Calculated properties

At the SevenNet-0 (machine-learned potential) level, barium sulfate (Cmcm, No. 63) shows an isotropic shear modulus μ (Hill approximation) of 15.27 GPa, a Young's modulus E in the Hill approximation of 40.98 GPa, a polycrystalline Poisson's ratio ν (Hill average) of 0.342, a longitudinal acoustic velocity (polycrystalline average) of 4.169 km/s, a speed of sound (shear waves, polycrystal) of 2.042 km/s and a Debye temperature from elastic wave velocities of 262.3 K. In the lab, BaSO4 (barite, Pnma) shows a shear modulus of 23.8 GPa (isotropic polycrystalline average), a Young's modulus of 57.8 GPa (polycrystal, natural massive barite), a Poisson's ratio of 0.33 (isotropic polycrystalline average), a longitudinal speed of sound of 4.49 km/s (isotropic polycrystal average) and a transverse speed of sound of 2.27 km/s (isotropic polycrystal average).
At the EAM (force field) level, Mo2Ti (I4/mmm, No. 139) shows an isotropic shear modulus μ (Hill approximation) of 96.13 GPa, a Young's modulus E in the Hill approximation of 248.8 GPa, an elastic stiffness constant C11 of 329.6 GPa, an elastic stiffness constant C12 of 146.4 GPa, an elastic stiffness constant C13 of 144.0 GPa and an elastic stiffness constant C33 of 289.4 GPa.
According to GFN1-xTB (tight binding), N8PbSi5 (Pm, No. 6) has an isotropic shear modulus μ (Hill approximation) of 62.60 GPa, a Young's modulus E in the Hill approximation of 164.2 GPa, a polycrystalline Poisson's ratio ν (Hill average) of 0.311, a longitudinal acoustic velocity (polycrystalline average) of 7.191 km/s and a speed of sound (shear waves, polycrystal) of 3.765 km/s.
At the PET-OMAD-S (machine-learned potential) level, InLi2Pt (F-43m, No. 216) shows an isotropic shear modulus μ (Hill approximation) of 20.99 GPa, a Young's modulus E in the Hill approximation of 57.78 GPa, an elastic stiffness constant C11 of 87.09 GPa, an elastic stiffness constant C12 of 73.48 GPa, an elastic stiffness constant C44 of 42.55 GPa and a polycrystalline Poisson's ratio ν (Hill average) of 0.377.
According to DFT (PBE), hexagonal gadolinium(III) oxide (P-3m1, No. 164) has an isotropic shear modulus μ (Hill approximation) of 40.09 GPa, a Young's modulus E in the Hill approximation of 109.3 GPa, an elastic stiffness constant C11 of 225.4 GPa, an elastic stiffness constant C12 of 132.2 GPa, an elastic stiffness constant C13 of 89.65 GPa and an elastic stiffness constant C33 of 160.1 GPa. Measurements on Gd2O3 (monoclinic, C2/m) find a shear modulus of 58 GPa (polycrystal, 293 K, zero porosity, read from graph). Measurements on Gd2O3 (phase not stated) find a Young's modulus of 124 GPa (ceramic, containing about 2% Tb, sintered at 1500 C).
According to PET-MAD-S 1.6+D3(BJ) (machine-learned potential), InN3Sc2 (Immm, No. 71) (on the lattice of YSc2N3) has an isotropic shear modulus μ (Hill approximation) of 109.8 GPa and a Young's modulus E in the Hill approximation of 268.5 GPa.
At the PET-OMat-S (machine-learned potential) level, tantalum metal (Im-3m, No. 229) shows an isotropic shear modulus μ (Hill approximation) of 34.40 GPa, a Young's modulus E in the Hill approximation of 97.26 GPa, an elastic stiffness constant C11 of 226.2 GPa, an elastic stiffness constant C12 of 167.9 GPa, an elastic stiffness constant C44 of 38.41 GPa and a polycrystalline Poisson's ratio ν (Hill average) of 0.413. Measurements on it find a shear modulus of 68.9 GPa, a Young's modulus of 186 GPa (body-centered cubic, 298 K), a C11 of 260.23 GPa (cubic, single crystal, 298 K), a C12 of 157 GPa (cubic, single crystal, 298 K, adiabatic), a C44 of 82.5 GPa (bcc, 298 K) and a Poisson's ratio of 0.342 (bcc).
According to PET-OMat-S (machine-learned potential), AgPtZr2 (P4/mmm, No. 123) has an isotropic shear modulus μ (Hill approximation) of 16.02 GPa, a Young's modulus E in the Hill approximation of 46.11 GPa, an elastic stiffness constant C11 of 136.0 GPa, an elastic stiffness constant C12 of 128.4 GPa, an elastic stiffness constant C13 of 117.3 GPa and an elastic stiffness constant C33 of 141.5 GPa.
According to MACE-MPA-0 (machine-learned potential), FeMn2CSn (P4/mmm) has an isotropic shear modulus μ (Hill approximation) of 75.92 GPa, a Young's modulus E in the Hill approximation of 192.2 GPa, an elastic stiffness constant C11 of 259.4 GPa, an elastic stiffness constant C12 of 46.75 GPa, an elastic stiffness constant C13 of 83.05 GPa and an elastic stiffness constant C33 of 294.3 GPa.
According to Tersoff (force field), zincblende Si0.5Ge0.5 (F-43m, No. 216) has an isotropic shear modulus μ (Hill approximation) of 56.96 GPa, a Young's modulus E in the Hill approximation of 140.1 GPa, an energy relative to the P3m1 phase of -1.67 meV atom⁻¹, a polycrystalline Poisson's ratio ν (Hill average) of 0.230, a Vickers hardness (empirical model) of 8.601 GPa and a longitudinal acoustic velocity (polycrystalline average) of 6.424 km/s.
According to PET-MAD-S 1.6 (machine-learned potential), Al2CuRu (Cmmm, No. 65) has an isotropic shear modulus μ (Hill approximation) of 99.81 GPa, a Young's modulus E in the Hill approximation of 247.4 GPa, a polycrystalline Poisson's ratio ν (Hill average) of 0.239, a longitudinal acoustic velocity (polycrystalline average) of 6.470 km/s, a speed of sound (shear waves, polycrystal) of 3.787 km/s and a Debye temperature from elastic wave velocities of 531.1 K.
At the r2SCAN meta-GGA level, ordered Cd0.25Hg0.75Te (P-43m, No. 215) shows an isotropic shear modulus μ (Hill approximation) of 13.40 GPa, a Young's modulus E in the Hill approximation of 36.15 GPa, an elastic stiffness constant C11 of 50.10 GPa, an elastic stiffness constant C12 of 34.67 GPa, an elastic stiffness constant C44 of 19.40 GPa and a polycrystalline Poisson's ratio ν (Hill average) of 0.349.
At the DFT (PBEsol) level, wurtzite GaN (P63mc) (at 10 GPa) shows an isotropic shear modulus μ (Hill approximation) of 108.6 GPa, a Young's modulus E in the Hill approximation of 281.7 GPa and an enthalpy difference with respect to the P63/mmc structure of -220.3 meV atom⁻¹. Experimentally, GaN (P63mc) at ambient pressure has a Young's modulus of 295 GPa (nanoindentation). Experimentally, GaN (hexagonal, P63mc) at ambient pressure has a shear modulus of 121 GPa (Voigt average of measured single-crystal stiffnesses).
At the MACE-MPA-0 (machine-learned potential) level, ordered Sc0.8In0.2N (I4/m, No. 87) shows an isotropic shear modulus μ (Hill approximation) of 139.1 GPa, a Young's modulus E in the Hill approximation of 333.3 GPa, an elastic stiffness constant C11 of 356.3 GPa, an elastic stiffness constant C12 of 94.61 GPa, an elastic stiffness constant C13 of 101.3 GPa and an elastic stiffness constant C33 of 349.1 GPa.
According to PET-OMAD-S (machine-learned potential), CdCu3S2Se2 (P3m1, No. 156) has an isotropic shear modulus μ (Hill approximation) of 11.47 GPa, a Young's modulus E in the Hill approximation of 32.68 GPa, an elastic stiffness constant C11 of 81.18 GPa, an elastic stiffness constant C12 of 64.65 GPa, an elastic stiffness constant C13 of 63.11 GPa and an elastic stiffness constant C33 of 120.7 GPa.
According to SCAN, zinc-blende InAs (F-43m) has an isotropic shear modulus μ (Hill approximation) of 26.09 GPa, a Young's modulus E in the Hill approximation of 68.11 GPa, an elastic stiffness constant C11 of 79.77 GPa, an elastic stiffness constant C12 of 47.46 GPa, an elastic stiffness constant C44 of 35.98 GPa and a polycrystalline Poisson's ratio ν (Hill average) of 0.305. Experimentally, InAs (F-43m) has a shear modulus of 30.5 GPa (isotropic average), a Young's modulus of 74 GPa, a C11 of 83.3 GPa (cubic ZnS structure), a C12 of 45.3 GPa (cubic, 298 K), a C44 of 39.59 GPa (zinc blende, 300 K) and a Poisson's ratio of 0.282 (isotropic average of measured elastic constants).